K3AuGe4 (Pmmn): theory against experiment

Volume
- experiment: 30.13 Å³/atom (diffraction)
- calculated, DFT (PBEsol): 29.65 Å³/atom
- calculated, DFT (PBE): 31.57 Å³/atom
- calculated, DFT (LDA): 28 Å³/atom
- calculated, PET-OMat-S+D3(BJ) (machine-learned potential): 29.23 Å³/atom
- calculated, PET-MAD-S 1.6 (machine-learned potential): 30.38 Å³/atom
- calculated, PET-OMAD-S (machine-learned potential): 29.62 Å³/atom
- calculated, DFT (r2SCAN): 30.32 Å³/atom
- calculated, r2SCAN+rVV10: 29.57 Å³/atom